First-principles data

formula; space group; functional; remark; computed band-gap energy [eV]; observed
AuIrTa5V; Pmm2, orthorhombic; DFT (r2SCAN); -; 0.0; -
ClHoO; R-3m, rhombohedral; hybrid DFT (HSE06); 4f levels left out; 5.9; -
LiRb2Sb2Sc; Ibam, orthorhombic; DFT (r2SCAN); -; 1.2; -
LaNTeZn; Pna21, orthorhombic; hybrid DFT (HSE06); -; 2.0; -
ZnFe2F8; C2/m; r2SCAN+U; -; 3.0; -
RbBeAs; P63/mmc; hybrid DFT (HSE06); -; 1.4; -
HfLuO4Rb; R3m, rhombohedral; HSEsol; -; 5.5; -
OSn; P213, cubic; DFT-PBE; -; 2.1; OSn (P4/nmm): band gap 0.7 eV
Ag2ZnHfTe4; P-42m; hybrid DFT (HSE06); -; 2.2; -
Cl2N2S3; P1, triclinic; hybrid DFT (HSE06); -; 2.2; -
BiCl2S2Sb; Pmc21, orthorhombic; DD-RSH-CAM with spin-orbit coupling; -; 2.1; -
AgCl4Cs3; I-43m, cubic; DFT (r2SCAN); -; 4.1; -
Li2O3Th; Cmmm, orthorhombic; DFT (r2SCAN); -; 4.1; -
Ba2RaSb2; P-3m1, trigonal; hybrid DFT (HSE06); -; 0.7; -
La4Y8Pd2In3; I4/mmm; DFT (r2SCAN); -; 0.0; -
P2SiZn; P-4m2, tetragonal; HSEsol; -; 1.4; P2SiZn (chalcopyrite, I-42d): band gap 2.1 eV
FeMnO6Sr2; Fm-3m, cubic; r2SCAN+U; -; 0.0; -
RbIrF6; R-3; DFT (r2SCAN); -; 0.4; -
CaSiSr; F-43m, cubic; hybrid DFT (HSE06); -; 0.9; -
ilmenite-type CaO3Sn; -; r2SCAN+rVV10; -; 3.8; band gap 4.4 eV (powder, optical absorption)
S4TlV2; Imm2, orthorhombic; hybrid DFT (HSE06); -; 0.8; -
RbTaCl6; Fm-3m; hybrid DFT (HSE06); -; 4.2; -
FNS; Cm, monoclinic; r2SCAN+D4; -; 2.7; -
Ag2CsI3; P-4m2, tetragonal; hybrid DFT (HSE06); -; 3.1; -
BiBr3Ca3S3; R-3m, rhombohedral; r2SCAN+rVV10; -; 1.2; -
AuInK2; Cmcm, orthorhombic; DFT (r2SCAN); -; 0.0; -
LBO (B3LiO5); -; DD-RSH-CAM; -; 11.1; band gap 7.78 eV (298 K, direct)
BrClHSc; P63mc, hexagonal; DD-RSH-CAM with spin-orbit coupling; -; 4.8; -
Ba3Dy4O9; R32, rhombohedral; DFT-PBE; 4f levels left out; 3.4; -
Cs2F6Ge; P-3m1, trigonal; hybrid DFT (HSE06); -; 8.5; -
BaO5Sr4; I4/m, tetragonal; DD-r2SCANH with spin-orbit coupling; -; 5.2; -
Sc5Ga3; R-3m; DFT (r2SCAN); -; 0.0; -